In the lab, Cd0.6Zn0.4Te (alloy, F-43m) shows a band gap of 1.84 eV (film, 4.5 K, exciton photoluminescence plus binding energy).
Q: What does PBEsol give for ordered Cd0.6Zn0.4Te [Cm] (ε_biax = -0.8% in the (100) plane)?
A: The theoretical lowest direct band-gap energy E_dir is 0.829 eV.

Q: What does HSE06+D3 give for C2H6Cl5SeTa [Cmc2_1] (under biaxial strain of +2% in the (001) plane, other dimensions fixed)?
A: The theoretical lowest direct band-gap energy E_dir is 3.355 eV.

Q: What does evGW@r2SCAN give for C4H12I4N2 [P-1] (at 9 GPa)?
A: The theoretical lowest direct band-gap energy E_dir is 3.539 eV.

Q: What does HSE06 give for CdAu2GeS4 [Pmn2_1] (cell parameters taken from Au2ZnGeS4)?
A: The theoretical lowest direct band-gap energy E_dir is 2.138 eV.